Computed values

[PBE+D3(BJ)] LiH₂N [No. 113]: static dielectric constant κ = 5.8
[DFT (PBE)] Ga2S2Te [I41md]: static dielectric constant κ = 9.2
[DFT (PBE)] Ba₃PbF₈ [No. 221] (remark: doubtful): static dielectric constant κ = 16.7
[DFT (PBE)] xenotime YPO₄ [No. 141]: static dielectric constant κ = 9.5 [experiment: static permittivity = 8.1 (xenotime, natural mineral)]
[DFT (PBE)] A-type Y2O3 [P-3m1]: static dielectric constant κ = 21.8 [experiment: Y2O3 (Ia-3): static permittivity = 15 (approximate value)]
[r2SCAN meta-GGA] HfSi₄C₅ [No. 82]: static dielectric constant κ = 12.7
[DFT-LDA] InAlN2 [P3m1], +1.5% biaxial strain in the (0001) plane, other dimensions held (remark: doubtful): static dielectric constant κ = 10.9
[DFT (PBE)] fluorite-type MgF₂: static dielectric constant κ = 10.8 [experiment: MgF2 (P42/mnm): static permittivity = 5 (bulk value)]
[r2SCAN meta-GGA] α-cristobalite SiO2 [P41212]: static dielectric constant κ = 3.9 [experiment: static permittivity = 3.81 (cristobalite, ceramic, microwave frequency)]
[DFT (PBEsol)] calcite-type ZnCO₃: static dielectric constant κ = 9.9 [experiment: static permittivity = 9.58 (powder, coaxial line at 900 MHz)]
[DFT (PBEsol)] K₂SnGeO₄ [No. 5]: static dielectric constant κ = 13.7
[DFT (PBEsol)] NaPF₆ [No. 225]: static dielectric constant κ = 3.4
[DFT (PBE)] cubic CdF₂, (111) plane strained biaxially by +1.6%: static dielectric constant κ = 9.6 [experiment: unstrained CdF2 (fluorite, Fm-3m): static permittivity = 8.3]
[DFT (PBEsol)] GeSiO₄ [No. 65], (001) plane strained biaxially by +1.5%: static dielectric constant κ = 13.5
[r2SCAN meta-GGA] Al₃PAs₂ [No. 119]: static dielectric constant κ = 10.0
[DFT (PBE)] CsCl-type CsAu [No. 221], +2% [110] uniaxial strain: static dielectric constant κ = 10.6
[DFT (PBE)] SnSi₄C₅ [No. 119] (remark: doubtful): static dielectric constant κ = 11.2
[DFT (PBE)] SrHgPI [No. 25] (remark: doubtful): static dielectric constant κ = 13.5
[DFT (PBE)] Al₂PAs [No. 5]: static dielectric constant κ = 11.0
[DFT (PBE)] Ca2ZrTiO6 [P4mm]: static dielectric constant κ = 21.2
[DFT (PBE)] ZrSnO₄ [No. 65]: static dielectric constant κ = 21.0
[DFT (PBEsol)] willemite-II Si₃N₄: static dielectric constant κ = 9.5 [experiment: Si3N4 (amorphous): static permittivity = 7.2 (298 K)]
[DFT (PBE)] LiCuS [P63/mmc] (remark: doubtful): static dielectric constant κ = 41.1
[DFT (PBEsol)] MgZnPI [No. 156] (remark: doubtful): static dielectric constant κ = 13.2
[DFT (PBEsol)] rock salt LiCl, (110) plane strained biaxially by -1%: static dielectric constant κ = 10.8 [experiment: unstrained LiCl (NaCl structure, Fm-3m): static permittivity = 11.56 (200 K)]
[DFT (PBEsol)] wurtzite AlAs [P63mc], -2.4% uniaxial strain along [11-20]: static dielectric constant κ = 11.5 [experiment: unstrained AlAs (zincblende, F-43m): static permittivity = 10.06]
[DFT (PBE)] CuAu-ordered AlGaN2 [P-4m2]: static dielectric constant κ = 9.6
[PBE+D3(BJ)] HfNCl [No. 166], (0001) plane strained biaxially by +0.5%: static dielectric constant κ = 10.9
[PBE+D3(BJ)] WMoS2Se2 [P3m1], -4.5% biaxial strain in the (0001) plane, other dimensions held: static dielectric constant κ = 14.1
[DFT (PBE)] 6H-SiC, (0001) plane strained biaxially by +0.5%: static dielectric constant κ = 10.5 [experiment: unstrained SiC (6H, P63mc): static permittivity = 9.7]
[DFT (PBEsol)] HfGeO₄ [No. 65], (010) plane strained biaxially by -2.4%: static dielectric constant κ = 21.2
[DFT (PBEsol)] SnGeO₄ [No. 65] (remark: doubtful): static dielectric constant κ = 13.7